DFT results

r²SCAN gives Ca5Pd2 [C2/c] a dimensionless electron–phonon coupling (EPC) strength λ of 0.20, a proportion of the total e-ph coupling strength λ carried by the three lowest-lying branches of 26 %, a critical temperature for superconductivity of 0.00 K, a Tc (anisotropic) of 0.00 K, an electronic specific heat coefficient γ including electron-phonon enhancement of 12 mJ/(K² mol of formula units) and a spin-summed Fermi-level DOS of 0.63 per eV per atom.

r²SCAN gives ErNiP [P63/mmc, #194] a dimensionless electron–phonon coupling (EPC) strength λ of 0.33, a proportion of the total e-ph coupling strength λ carried by the three lowest-lying branches of 15 %, a SC transition temperature with 4f magnetism ignored of 0.00 K, a superconducting transition temperature from an anisotropic calculation without 4f moments of 0.00 K, an electronic specific heat coefficient γ including electron-phonon enhancement of 4.1 mJ/(K² mol of formula units) and a spin-summed Fermi-level DOS of 0.44 per eV per atom.

PBEsol + SOC predicts that HfCuGe [I4/mmm] has a dimensionless electron–phonon coupling (EPC) strength λ of 0.18, a proportion of the total e-ph coupling strength λ carried by the three lowest-lying branches of 23 %, a critical temperature for superconductivity of 0.00 K, a Tc (anisotropic) of 0.00 K, an electronic specific heat coefficient γ including electron-phonon enhancement of 2.1 mJ/(K² mol of formula units) and a spin-summed Fermi-level DOS of 0.26 per eV per atom.

GGA-PBEsol gives GdRu2Si2 [I4/mmm] a minority-spin electron-phonon coupling constant λ of 0.29 and a transport EPC parameter in the minority spin channel of 0.30.

r²SCAN predicts that PrSn2 [Cmmm, #65] has a dimensionless electron–phonon coupling (EPC) strength λ of 0.47, a proportion of the total e-ph coupling strength λ carried by the three lowest-lying branches of 32 %, a SC transition temperature with 4f magnetism ignored of 0.47 K, a superconducting transition temperature from an anisotropic calculation without 4f moments of 0.48 K, a critical temperature Tc from McMillan's formula with 4f magnetism ignored of 0.55 K and a critical temperature Tc from the Allen–Dynes formula with the 4f electrons treated as nonmagnetic of 0.56 K.

PBEsol + SOC gives La2IrPt3Al4 [P-4m2, #115] a dimensionless electron–phonon coupling (EPC) strength λ of 0.54, a proportion of the total e-ph coupling strength λ carried by the three lowest-lying branches of 29 %, a critical temperature for superconductivity of 1.2 K, a Tc (anisotropic) of 1.2 K, a superconducting transition temperature from the McMillan formula of 1.4 K and an Allen–Dynes Tc of 1.4 K.

r²SCAN predicts that Sc4Sb3Se [Cmmm] has a dimensionless electron–phonon coupling (EPC) strength λ of 0.19, a proportion of the total e-ph coupling strength λ carried by the three lowest-lying branches of 9 %, a critical temperature for superconductivity of 0.00 K, a Tc (anisotropic) of 0.00 K, an electronic specific heat coefficient γ including electron-phonon enhancement of 6.5 mJ/(K² mol of formula units) and a spin-summed Fermi-level DOS of 0.29 per eV per atom.

When Ta2C (P-3m1) is measured, the superconducting temperature is 3.26 K. r²SCAN gives Ta2C [Pnnm] a dimensionless electron–phonon coupling (EPC) strength λ of 0.22, a proportion of the total e-ph coupling strength λ carried by the three lowest-lying branches of 27 %, a critical temperature for superconductivity of 0.00 K, a Tc (anisotropic) of 0.00 K, an electronic specific heat coefficient γ including electron-phonon enhancement of 1.9 mJ/(K² mol of formula units) and a spin-summed Fermi-level DOS of 0.23 per eV per atom.

r²SCAN gives LaPdSi [I41md] a dimensionless electron–phonon coupling (EPC) strength λ of 0.71, a proportion of the total e-ph coupling strength λ carried by the three lowest-lying branches of 22 %, a critical temperature for superconductivity of 4.3 K, a Tc (anisotropic) of 4.6 K, a superconducting transition temperature from the McMillan formula of 4.7 K and an Allen–Dynes Tc of 4.9 K.

r²SCAN gives CaNiSi2 [Cmcm, #63] a dimensionless electron–phonon coupling (EPC) strength λ of 0.42, a proportion of the total e-ph coupling strength λ carried by the three lowest-lying branches of 39 %, a critical temperature for superconductivity of 0.48 K, a Tc (anisotropic) of 0.65 K, a superconducting transition temperature from the McMillan formula of 0.57 K and an Allen–Dynes Tc of 0.58 K.

r²SCAN predicts that MgAg2Zn [Fm-3m, #225] has a dimensionless electron–phonon coupling (EPC) strength λ of 0.32, a proportion of the total e-ph coupling strength λ carried by the three lowest-lying branches of 44 %, a critical temperature for superconductivity of 0.00 K, a Tc (anisotropic) of 0.00 K, an electronic specific heat coefficient γ including electron-phonon enhancement of 3.1 mJ/(K² mol of formula units) and a spin-summed Fermi-level DOS of 0.25 per eV per atom.

r²SCAN predicts that Cu4Si [I4/m, #87] has a dimensionless electron–phonon coupling (EPC) strength λ of 0.27, a proportion of the total e-ph coupling strength λ carried by the three lowest-lying branches of 31 %, a critical temperature for superconductivity of 0.00 K, a Tc (anisotropic) of 0.00 K, an electronic specific heat coefficient γ including electron-phonon enhancement of 3.9 mJ/(K² mol of formula units) and a spin-summed Fermi-level DOS of 0.26 per eV per atom.

When TlBi2 (P6/mmm) is measured, the electron–phonon coupling constant is 1.63 (tunnelling, quoted from Dynes) and the superconducting temperature is 6.2 K (by resistivity, magnetisation and heat capacity, on a polycrystal). PBEsol + SOC predicts that TlBi2 [P6/mmm, #191] has a dimensionless electron–phonon coupling (EPC) strength λ of 1.56, a proportion of the total e-ph coupling strength λ carried by the three lowest-lying branches of 54 %, a critical temperature for superconductivity of 5.5 K, a Tc (anisotropic) of 5.6 K, a superconducting transition temperature from the McMillan formula of 5.1 K and an Allen–Dynes Tc of 5.7 K.

r²SCAN gives Y4PdGa12 [Im-3m, #229] a dimensionless electron–phonon coupling (EPC) strength λ of 0.31, a proportion of the total e-ph coupling strength λ carried by the three lowest-lying branches of 13 %, a critical temperature for superconductivity of 0.00 K, a Tc (anisotropic) of 0.00 K, an electronic specific heat coefficient γ including electron-phonon enhancement of 11 mJ/(K² mol of formula units) and a spin-summed Fermi-level DOS of 0.22 per eV per atom.

Experiment gives Mo3Os (Pm-3n) a superconducting temperature of 12.7 K (A15, highest reported, composition may deviate from 3:1). r²SCAN predicts that Cr3Si-type Mo3Os has a dimensionless electron–phonon coupling (EPC) strength λ of 1.49, a proportion of the total e-ph coupling strength λ carried by the three lowest-lying branches of 35 %, a critical temperature for superconductivity of 17 K, a Tc (anisotropic) of 17 K, a superconducting transition temperature from the McMillan formula of 16 K and an Allen–Dynes Tc of 18 K.

r²SCAN predicts that Nb2Si [I4/mcm, #140] has a dimensionless electron–phonon coupling (EPC) strength λ of 0.40, a proportion of the total e-ph coupling strength λ carried by the three lowest-lying branches of 43 %, a critical temperature for superconductivity of 0.32 K, a Tc (anisotropic) of 0.41 K, a superconducting transition temperature from the McMillan formula of 0.37 K and an Allen–Dynes Tc of 0.37 K.

r²SCAN gives Y3Ag2Al7 [R-3m, #166] a dimensionless electron–phonon coupling (EPC) strength λ of 0.24, a proportion of the total e-ph coupling strength λ carried by the three lowest-lying branches of 13 %, a critical temperature for superconductivity of 0.00 K, a Tc (anisotropic) of 0.00 K, an electronic specific heat coefficient γ including electron-phonon enhancement of 12 mJ/(K² mol of formula units) and a spin-summed Fermi-level DOS of 0.35 per eV per atom.

r²SCAN predicts that RhBe [Pm-3m] has a dimensionless electron–phonon coupling (EPC) strength λ of 0.36, a proportion of the total e-ph coupling strength λ carried by the three lowest-lying branches of 82 %, a critical temperature for superconductivity of 0.17 K, a Tc (anisotropic) of 0.61 K, a superconducting transition temperature from the McMillan formula of 0.19 K and an Allen–Dynes Tc of 0.20 K.

PBEsol + SOC predicts that SrPdSn3 [I4mm, #107] has a dimensionless electron–phonon coupling (EPC) strength λ of 0.40, a proportion of the total e-ph coupling strength λ carried by the three lowest-lying branches of 37 %, a critical temperature for superconductivity of 0.16 K, a Tc (anisotropic) of 0.17 K, a superconducting transition temperature from the McMillan formula of 0.19 K and an Allen–Dynes Tc of 0.19 K.

r²SCAN predicts that Sr3Pd7B2 [R-3m, #166] has a dimensionless electron–phonon coupling (EPC) strength λ of 0.16, a proportion of the total e-ph coupling strength λ carried by the three lowest-lying branches of 17 %, a critical temperature for superconductivity of 0.00 K, a Tc (anisotropic) of 0.00 K, an electronic specific heat coefficient γ including electron-phonon enhancement of 7.1 mJ/(K² mol of formula units) and a spin-summed Fermi-level DOS of 0.22 per eV per atom.

r²SCAN gives Zr5Si3N [P63/mcm] a dimensionless electron–phonon coupling (EPC) strength λ of 0.45, a proportion of the total e-ph coupling strength λ carried by the three lowest-lying branches of 40 %, a critical temperature for superconductivity of 0.53 K, a Tc (anisotropic) of 0.58 K, a superconducting transition temperature from the McMillan formula of 0.67 K and an Allen–Dynes Tc of 0.68 K.

r²SCAN gives Li2MgIn [Fm-3m] a dimensionless electron–phonon coupling (EPC) strength λ of 0.38, a proportion of the total e-ph coupling strength λ carried by the three lowest-lying branches of 51 %, a critical temperature for superconductivity of 0.17 K, a Tc (anisotropic) of 0.18 K, a superconducting transition temperature from the McMillan formula of 0.21 K and an Allen–Dynes Tc of 0.21 K.

GGA-PBEsol predicts that Mn3Pt5 [Cmmm, #65] has a minority-spin electron-phonon coupling constant λ of 0.22 and a transport EPC parameter in the minority spin channel of 0.24.

r²SCAN gives CaCu2Si2 [I4/mmm, #139] a dimensionless electron–phonon coupling (EPC) strength λ of 0.27, a proportion of the total e-ph coupling strength λ carried by the three lowest-lying branches of 31 %, a critical temperature for superconductivity of 0.00 K, a Tc (anisotropic) of 0.00 K, an electronic specific heat coefficient γ including electron-phonon enhancement of 4.3 mJ/(K² mol of formula units) and a spin-summed Fermi-level DOS of 0.29 per eV per atom.